Computed values

Q: What does PBEsol give for CuCd [Pm-3m]?
A: The cell volume per atom is 15.3 Å3/atom.

Task: estimate the PET-MAD-S 1.6 (machine-learned potential) result for InNbCGe [R3m] (remark: doubtful: it relaxed to a cell whose proportions differ from the given one's by over 8%).
Answer: Voigt–Reuss–Hill shear modulus 6.48 GPa, Young's modulus (Voigt–Reuss–Hill average) 19.03 GPa, stiffness matrix element C11 116.0 GPa, stiffness matrix element C12 80.32 GPa, stiffness matrix element C13 96.24 GPa and stiffness matrix element C33 149.0 GPa

Q: What does PBEsol give for Nb2CN [R-3m, No. 166] (-1% biaxial strain in the (10-10) plane)?
A: The average DOS within approximately ±0.2 eV of the Fermi level is 0.314 states/eV per atom, the mean Fermi speed is 7.258 10⁵ m/s, the E_strained − E_unstrained is 4.222 meV per atom and the half-trace of the in-plane stress tensor (compression negative) is -6.121 GPa.

Task: estimate the r2SCAN result for BAl3N4 [Cm, No. 8].
Answer: B-site bond length averaged over the 4 nearest neighbours 1.661 Å

Q: What does PET-OMAD-S (machine-learned potential) give for Ga2Se2Te [R3m, No. 160] (remark: doubtful: it includes the strain energy of another functional's geometry)?
A: The ΔE_f is -0.32 eV/atom.

Task: estimate the PBE result for rock-salt GdN (-1% biaxial strain in the (110) plane).
Answer: cell volume per atom 15.3 Å3/atom
Measurements on unstrained GdN (Fm-3m) find a volume of 15.62 Å³/atom (diffraction).

Task: estimate the HSE06 result for a two-dimensional (2D) nanosheet of PtSe2.
Answer: theoretical direct gap E_g,dir 2.253 eV

Q: What does LDA give for a sheet of Bi3SbTe6 (+2% biaxial strain in its plane)?
A: The CBM depth below vacuum is 4.71 eV.

Q: What does PBE give for Ge2N2O [Cmc21]?
A: The theoretical E_g is 2.81 eV.

Task: estimate the MACE-MPA-0 (machine-learned potential) result for Zr3TaTi4Si8 [Pmm2, No. 25] (remark: without LO-TO splitting).
Answer: maximum zone-center phonon frequency (no LO-TO splitting) 369 cm-1

Task: estimate the PBE result for SrRuO3 [I4/mcm].
Answer: ΔE_f -1.81 eV/atom

Q: What does PET-OMAD-S (machine-learned potential) give for GeW2 [I4/mmm]?
A: The stiffness matrix element C44 is 85.08 GPa, the Hill-averaged Poisson ratio is 0.352, the isotropic aggregate V_P is 4.752 km/s, the S-wave velocity of the polycrystalline material is 2.272 km/s and the elastic Debye temperature θ_D is 307.4 K.

Q: What does r2SCAN give for GeSc2Te4 [I-4m2]?
A: The electron band mass is 0.45 m0.

Q: What does PBEsol give for In2AsN [Cm, No. 8]?
A: The ΔE_f is -0.02 eV/atom.

Task: estimate the PBE result for SnSrHf2O6 [Pmm2, No. 25] (remark: without LO-TO splitting).
Answer: maximum zone-center phonon frequency (no LO-TO splitting) 727 cm-1

Task: estimate the PBEsol result for Ga3SbN4 [Amm2, No. 38] (on the lattice of Ga3AlN4).
Answer: mean NN distance 1.902 Å and Sb-site bond length averaged over the 4 nearest neighbours 2.102 Å

Q: What does PET-MAD-S 1.6+D3(BJ) (machine-learned potential) give for ScBi2SbTe6 [R3m]?
A: The lowest zone-center optical phonon frequency (negative if imaginary) is 17.95 cm-1.

Task: estimate the MACE-MPA-0 (machine-learned potential) result for InGaAlP3 [Imm2] (-1% biaxial strain in the (001) plane).
Answer: E_strained − E_unstrained 1.582 meV per atom and half-trace of the in-plane stress tensor (compression negative) -1.120 GPa

Q: What does PBE0 give for Y2NAs [P3m1, No. 156] (on the lattice of La2NAs)?
A: The theoretical E_g is 1.97 eV.

Q: What does PET-MAD-S 1.6+D3(BJ) (machine-learned potential) give for layered hexagonal AlN?
A: The cell volume per atom is 9.7 Å3/atom.
In the lab, AlN (P63mc) shows a volume of 10.43 Å³/atom (diffraction).

Q: What does AM05 give for K4AlTaCl12 [R-3m] (+1.6% biaxial strain in the (10-10) plane) (remark: doubtful)?
A: The electron band mass is 1.69 m0.

Task: estimate the PBE+D3(BJ) result for Mo4Se7Te [Pm, No. 6].
Answer: ΔE_f -0.63 eV/atom

Q: What does PBEsol give for InLiO [P-42m, No. 111]?
A: The ΔE_f is -0.96 eV/atom.

Q: What does PBEsol give for BeZnO2 [C2/m, No. 12]?
A: The crystallographic density D_x is 4.319 g/cm3, the mean NN distance is 1.662 Å, the a is 5.141 Å, the b-axis length is 10.74 Å, the cell length c is 4.467 Å and the β angle of the conventional unit cell is 95.83 deg.

Task: estimate the PBEsol result for InGa4AlP6 [R3, No. 146] (+1% biaxial strain in the (0001) plane).
Answer: cell volume per atom 21.3 Å3/atom

Q: What does MACE-MPA-0 (machine-learned potential) give for rock-salt InN (+1.6% biaxial strain in the (001) plane)?
A: The E_strained − E_unstrained is 5.529 meV per atom and the half-trace of the in-plane stress tensor (compression negative) is 4.111 GPa.

Task: estimate the rSCAN result for TiNi [P4/nmm, No. 129] (at 7.5 GPa).
Answer: average DOS within approximately ±0.2 eV of the Fermi level 1.008 states/eV per atom and mean Fermi speed 2.456 10⁵ m/s

Q: What does vdW-DF2 give for La2TaNbO8 [P2]?
A: The hole effective mass m_h* harmonically averaged over directions is 1.991 m0.

Q: What does PBE give for Pb2ScBiO6 [P4/mmm, No. 123]?
A: The a is 4.201 Å, the cell length c is 8.360 Å, the crystallographic density D_x is 8.602 g/cm3, the mean NN distance is 2.227 Å, the minimum first-shell coordination distance d_min of Bi is 2.082 Å and the longest center-to-vertex distance in the Bi coordination polyhedron is 2.101 Å.

Q: What does PBE give for thortveitite-type In2Ge2O7 [C2/m, No. 12] (at 12 GPa)?
A: The a is 6.628 Å, the b-axis length is 8.539 Å, the cell length c is 4.905 Å, the crystallographic density D_x is 5.924 g/cm3, the mean NN distance is 1.819 Å and the minimum first-shell coordination distance d_min of Ge is 1.745 Å.
In the lab, In2Ge2O7 (C2/m) shows a = 6.647, b = 8.773, c = 4.918 Å (300 K, X-ray diffraction, on the paper's own axes).

Task: estimate the LDA result for W3SiC4 [P-43m] (on the lattice of Sn3SiC4).
Answer: average DOS within approximately ±0.2 eV of the Fermi level 0.589 states/eV per atom

Q: What does PBE give for LaNi2B [P6222]?
A: The cell volume per atom is 14.6 Å3/atom.